| crystal | symmetry | system | experiment | functional | remark | result |
|---|---|---|---|---|---|---|
| Ge₅Si | I4̄m2 | (001) biaxial strain, ε = +0.8% | - | Tersoff (force field) | - | volume per atom 22 Å3/atom |
| MgGeN2 | R-3m | - | - | PET-OMat-S+D3(BJ) (machine-learned potential) | - | GH 155.0 GPa; VRH-averaged elastic modulus E 361.4 GPa; elastic stiffness constant C11 441.2 GPa; elastic stiffness constant C12 99.30 GPa; elastic stiffness constant C13 27.38 GPa; elastic stiffness constant C33 436.0 GPa |
| tetragonal BiOBr | - | - | formation enthalpy -297 kJ/mol, or -1.03 eV/atom | PBEsol | - | ΔEf -1.3 eV per atom |
| InCsO₂ | R3̄m | - | - | r2SCAN | - | wavenumber of the lowest-lying optical phonon at the Brillouin zone centre (negative if imaginary) 58.98 cm^-1; direction-averaged lattice contribution to the thermal conductivity at 300 K 6.115 W/(m K); lattice thermal conductivity perpendicular to the c axis at 300 K 7.093 W/(m K); c-axis lattice thermal conductivity at 300 K 4.160 W/(m K); average κL at 300 K (isotopically pure) 6.117 W/(m K) |
| Ir₃CoSb₄TeSe₃ | R3 | - | - | optB88-vdW+U | - | directional harmonic mean hole mass ⟨1/mh*⟩⁻¹ 0.394 mₑ |
| PdTiB | P3̄m1 | - | - | PBEsol | - | volume per atom 12 Å3/atom |
| Ti₃Zr₃Ge₂Si | P6̄2m | - | - | LDA | - | volume per atom 17 Å3/atom |
| CuLa₂Sr | P4mm | same cell size and shape as SrLa₂Ag | - | HSE06 | - | N(E) within ~0.2 eV of EF 1.027 states/eV per atom; mean magnitude of the group velocity on the Fermi surface 2.559 10⁵ m/s |
| Al₂GaYN₄ | Pmm2 | uniaxial ε_[010] = +3.6%, ε⊥ = 0 | - | DD-r2SCANH | - | computed band gap Eg 3.7 eV |
| Bi₆O₈S | R3̄ | - | - | LDA | - | volume per atom 17 Å3/atom |
| rock-salt BaSe | - | - | - | PBEsol | - | Poisson's ratio νH in the Hill approximation 0.262; polycrystalline longitudinal sound velocity 3.720 km/s; isotropic aggregate VS 2.111 km/s; elastic Debye temperature θD 213.4 K |
| Al2PAs | P-4m2 | at 1 GPa | - | r2SCAN | - | volume per atom 21 Å3/atom |
| Sc2HfZrTi4Sb4 | Amm2 | - | - | PET-OMat-S (machine-learned potential) | - | volume per atom 21 Å3/atom |
| In3Ga3SSe5 | Cm | +0.5% biaxial strain in the (001) plane | - | HSE06+D3(BJ) | - | computed band gap Eg 1.5 eV |
| Pb₃La | R3̄m | - | Pb3La (Pm-3m): volume 29.52 Å³/atom (diffraction) | r2SCAN | - | volume per atom 30 Å3/atom |
| Fe2Co | I4/mmm | - | - | PBEsol+DMFT | - | computed band gap Eg 0.0 eV |
| SnMgP₂O₈ | C2/m | - | - | r2SCAN+D3(BJ) | - | ε∞ (isotropic average) 2.887; direction-averaged n(0) 1.699 |
| TiHf₃CN₃ | Pm3̄m | - | - | r2SCAN | - | bulk modulus B0 279 GPa |
| InPd₃Pt₄ | I4/mmm | - | - | r2SCAN+D3(BJ)-ATM+SOC | - | N(E) within ~0.2 eV of EF 1.129 states/eV per atom |
| Bi₂Ca₂Sr₂S | I4/mmm | uniaxial ε_[001] = -4.5%, ε⊥ = 0 | - | MN12-SX | - | computed band gap Eg 1.3 eV |
| W₂GaCuO₆ | R3 | - | - | MS-PBEl | - | ΔEf -1.3 eV per atom |
| ilmenite-type ZnSnO3 | R-3 | - | optical gap 3.7 eV (at an unstated temperature, by optical absorption) | GW (G₀W₀@r2SCAN) | - | computed band gap Eg 3.5 eV |
| LaPtSn | P-6m2 | -2.4% biaxial strain in the (11-20) plane | - | HSEsol | - | computed band gap Eg 0.0 eV |
| RuTa₃CN₃ | Pm | - | - | r2SCAN | - | mean bond length between the Ta site and its 6 nearest neighbours 2.212 angstrom |
| ZnLiCsF₆ | P312 | +3% [112̄0]/[11̄00] shear strain | - | HSE06 | doubtful | computed band gap Eg 0.5 eV |
| MgPbC₂O₆ | R3̄ | - | - | PET-OMat-S (machine-learned potential) | - | GH 33.44 GPa; VRH-averaged elastic modulus E 88.14 GPa; elastic stiffness constant C11 170.7 GPa; elastic stiffness constant C12 65.79 GPa; elastic stiffness constant C13 54.48 GPa; elastic stiffness constant C33 85.19 GPa |
| Ni₃PdSi₄ | Amm2 | biaxially strained by +2% in the (100) plane, cell otherwise fixed | - | r2SCAN | - | N(E) within ~0.2 eV of EF 0.274 states/eV per atom; elastic strain energy 11.78 meV per atom; direction-averaged in-plane stress σip (positive for tension) 7.325 GPa |
| antifluorite Mg₂C | - | (001) biaxial strain, ε = -1.5% | - | vdW-DF-cx | - | volume per atom 13 Å3/atom |
| Ag₄Mg₂La | I4/mmm | - | - | PET-OMAD-S (machine-learned potential) | - | bulk modulus B0 64 GPa |
| BeCN₂ | I4̄m2 | pressurized to 10 GPa | - | G0W0+BSE | - | Eb (lowest direct exciton) 1.030 eV; 589 nm refractive index with excitonic contributions included 1.921 |
| SnRhSc₂ | P4/mmm | - | - | LDA | - | N(E) within ~0.2 eV of EF 0.549 states/eV per atom; mean magnitude of the group velocity on the Fermi surface 4.024 10⁵ m/s |
| SbScSeSTe | Cm | - | - | r2SCAN+D3(BJ)-ATM | - | volume per atom 27 Å3/atom |